tetragonal HfZr2Al (space group No. 139) | DFT-r2SCAN | density 7.693 g/cm³ | mean distance to the nearest neighbour 3.025 Å | lattice constant a 4.279 Å | lattice constant c 9.147 Å | mean distance from the Hf site to its 12 nearest neighbours 3.096 Å
hexagonal WSiC2 (space group No. 186) | DFT-r2SCAN | density 8.417 g/cm³ | mean distance to the nearest neighbour 1.931 Å | lattice constant a 3.098 Å | lattice constant c 11.20 Å | mean distance from the W site to its 4 nearest neighbours 2.053 Å
orthorhombic TaNi2 (space group No. 71) | DFT-r2SCAN | density 12.77 g/cm³ | mean distance to the nearest neighbour 2.579 Å | lattice constant a 3.147 Å | lattice constant b 3.148 Å | lattice constant c 7.829 Å | mean distance from the Ta site to its 12 nearest neighbours 2.679 Å
cubic OsPdAs (space group No. 216) | DFT-r2SCAN | density 12.91 g/cm³ | mean distance to the nearest neighbour 2.494 Å | lattice constant a 5.760 Å | mean distance from the Os site to its 4 nearest neighbours 2.494 Å
cubic Sc4N3 (space group No. 221) | DFT-r2SCAN | density 4.039 g/cm³ | mean distance to the nearest neighbour 2.251 Å | lattice constant a 4.501 Å | mean distance from the Sc site to its first shell of neighbours 2.251 Å
orthorhombic ordered Cd0.25Zn0.75Te (space group No. 38) | DFT-r2SCAN | density 5.631 g/cm³ | mean distance to the nearest neighbour 2.671 Å | lattice constant a 4.395 Å | lattice constant b 8.811 Å | lattice constant c 12.47 Å | mean distance from Te to its 4 nearest neighbours 2.698 Å
orthorhombic MgO2 (space group No. 63) | DFT-PBEsol | density 3.064 g/cm³ | mean distance to the nearest neighbour 1.712 Å | lattice constant a 4.020 Å | lattice constant b 7.350 Å | lattice constant c 4.131 Å | mean distance from the Mg site to its 8 nearest neighbours 2.160 Å; vs lab value: MgO2 (Pa-3): density = 3.3 g/cm³
rhombohedral ordered Mg0.4Cd0.6Se (space group No. 166) | DFT-r2SCAN | density 5.886 g/cm³ | mean distance to the nearest neighbour 2.793 Å | lattice constant a 3.962 Å | lattice constant c 48.61 Å | mean distance from the Se site to its 6 nearest neighbours 2.803 Å
tetragonal ZnYSn2 (space group No. 139) | DFT-r2SCAN | density 7.013 g/cm³ | mean distance to the nearest neighbour 3.075 Å | lattice constant a 4.348 Å | lattice constant c 9.810 Å | mean distance from the Zn site to its 12 nearest neighbours 3.210 Å
tetragonal Cd2SnSiAs4 (space group No. 121) | DFT-r2SCAN | density 5.344 g/cm³ | mean distance to the nearest neighbour 2.478 Å | lattice constant a 5.829 Å | lattice constant c 12.28 Å | mean distance from the Si site to its 4 nearest neighbours 2.381 Å
trigonal HfV2S6 (space group No. 162) | r2SCAN+D3(BJ) | density 4.584 g/cm³ | mean distance to the nearest neighbour 2.398 Å | lattice constant a 5.866 Å | lattice constant c 5.747 Å | mean distance from the V site to its 6 nearest neighbours 2.386 Å
LuSbO4 (space group I41/a) | DFT-r2SCAN | density 8.256 g/cm³ | mean distance to the nearest neighbour 1.962 Å | lattice constant a 5.149 Å | lattice constant c 10.95 Å | mean distance from the Sb site to its 4 nearest neighbours 1.900 Å
In5GaN2P2As2 (space group P1) | DFT-r2SCAN | density 5.641 g/cm³ | mean distance to the nearest neighbour 2.265 Å | lattice constant a 6.756 Å | lattice constant b 6.761 Å | lattice constant c 6.901 Å | mean distance from Ga to its nearest neighbour 2.051 Å
tetragonal AuNi2In (space group No. 119) | DFT-r2SCAN | density 12.33 g/cm³ | mean distance to the nearest neighbour 2.713 Å | lattice constant a 3.837 Å | lattice constant c 7.854 Å | mean distance from the Ni site to its 12 nearest neighbours 2.734 Å
GaSb (space group Fm-3m) | DFT-r2SCAN | density 6.721 g/cm³ | mean distance to the nearest neighbour 2.871 Å | lattice constant a 5.741 Å | shortest distance from Ga to another atom 2.871 Å; vs lab value: GaSb (F-43m): density = 5.61 g/cm³ (300 K)
CuIn2Cl4 (space group C2/m) | r2SCAN+rVV10 | density 4.318 g/cm³ | mean distance to the nearest neighbour 2.487 Å | lattice constant a 11.88 Å | lattice constant b 4.466 Å | lattice constant c 8.206 Å | β of the conventional cell 129.8 °
cubic Ca2AuPd (space group No. 225) | DFT-r2SCAN | density 7.068 g/cm³ | mean distance to the nearest neighbour 3.082 Å | lattice constant a 7.117 Å | mean distance from the Au site to its 8 nearest neighbours 3.082 Å
orthorhombic La2PtZn (space group No. 38) | DFT-r2SCAN | density 8.483 g/cm³ | mean distance to the nearest neighbour 2.955 Å | lattice constant a 4.570 Å | lattice constant b 4.047 Å | lattice constant c 11.39 Å | mean distance from the La site to its 7 nearest neighbours 3.160 Å
Cs2HgPbS4 (space group C2) | DFT-r2SCAN | density 4.957 g/cm³ | mean distance to the nearest neighbour 2.700 Å | lattice constant a 10.80 Å | lattice constant b 8.864 Å | lattice constant c 7.580 Å | β of the conventional cell 132.2 °
hexagonal SnAs (space group No. 194) | DFT-PBEsol | density 6.780 g/cm³ | mean distance to the nearest neighbour 2.877 Å | lattice constant a 3.959 Å | lattice constant c 6.989 Å | mean distance from the Sn site to its 6 nearest neighbours 2.877 Å
orthorhombic Hf2TaSn (space group No. 63) | DFT-r2SCAN | density 13.35 g/cm³ | mean distance to the nearest neighbour 2.916 Å | lattice constant a 6.542 Å | lattice constant b 10.09 Å | lattice constant c 4.952 Å | mean distance from the Hf site to its 12 nearest neighbours 3.088 Å
LiAlTe2 (space group I-42d) | DFT-r2SCAN | density 3.978 g/cm³ | mean distance to the nearest neighbour 2.665 Å | lattice constant a 6.389 Å | lattice constant c 11.83 Å | mean distance from the Te site to its 4 nearest neighbours 2.701 Å; vs lab value: a = 6.351, c = 11.691 Å
In3AlGa2Sb6 (space group P31m) | DFT-r2SCAN | density 5.358 g/cm³ | mean distance to the nearest neighbour 2.709 Å | lattice constant a 7.750 Å | lattice constant c 7.397 Å | mean distance from Ga to its 4 nearest neighbours 2.700 Å | mean distance from Al to its 4 nearest neighbours 2.713 Å
AuCrO2 (space group R-3m) | DFT-r2SCAN (remark: not the ground state) | density 9.709 g/cm³ | mean distance to the nearest neighbour 2.016 Å | lattice constant a 3.014 Å | lattice constant c 18.33 Å | mean distance from the Cr site to its 6 nearest neighbours 1.995 Å
monoclinic RbCs3KF5 (space group No. 8) | DFT-r2SCAN | density 4.199 g/cm³ | mean distance to the nearest neighbour 2.819 Å | lattice constant a 13.67 Å | lattice constant b 4.083 Å | lattice constant c 10.07 Å | β of the conventional cell 119.6 °
tetragonal GaP (space group No. 136) | DFT-r2SCAN | density 3.915 g/cm³ | mean distance to the nearest neighbour 2.342 Å | lattice constant a 6.655 Å | lattice constant c 3.858 Å | mean distance from the P site to its 4 nearest neighbours 2.365 Å; vs lab value: GaP (F-43m): density = 4.13 g/cm³ (theoretical density)
monoclinic Ta2PdAuAl2 (space group No. 12) | DFT-r2SCAN | density 12.57 g/cm³ | mean distance to the nearest neighbour 2.673 Å | lattice constant a 8.719 Å | lattice constant b 5.164 Å | lattice constant c 5.166 Å | β of the conventional cell 125.2 °
MgCd4Hg3Te8 (space group P3m1) | DFT-r2SCAN | density 6.181 g/cm³ | mean distance to the nearest neighbour 2.834 Å | lattice constant a 4.632 Å | lattice constant c 30.32 Å | mean distance from the Te site to its 4 nearest neighbours 2.838 Å
trigonal Cd3Sb2 (space group No. 164) | DFT-r2SCAN | density 7.032 g/cm³ | mean distance to the nearest neighbour 2.956 Å | lattice constant a 4.559 Å | lattice constant c 7.620 Å | mean distance from the Cd site to its first shell of neighbours 3.017 Å; vs lab value: Cd3Sb2 (monoclinic): density = 7.07 g/cm³
monoclinic SiC3O8 (space group No. 5) | DFT-PBEsol | density 3.067 g/cm³ | mean distance to the nearest neighbour 1.394 Å | lattice constant a 5.933 Å | lattice constant b 5.908 Å | lattice constant c 5.934 Å | β of the conventional cell 90.34 °
tetragonal Zn4Ag4Ge (space group No. 139) | DFT-r2SCAN | density 8.832 g/cm³ | mean distance to the nearest neighbour 2.757 Å | lattice constant a 8.496 Å | lattice constant c 3.989 Å | mean distance from the Zn site to its 12 nearest neighbours 2.810 Å
trigonal LiNaAg2Se2 (space group No. 164) | DFT-HSE06 | density 5.347 g/cm³ | mean distance to the nearest neighbour 2.766 Å | lattice constant a 4.462 Å | lattice constant c 7.269 Å | mean distance from the Li site to its 12 nearest neighbours 2.983 Å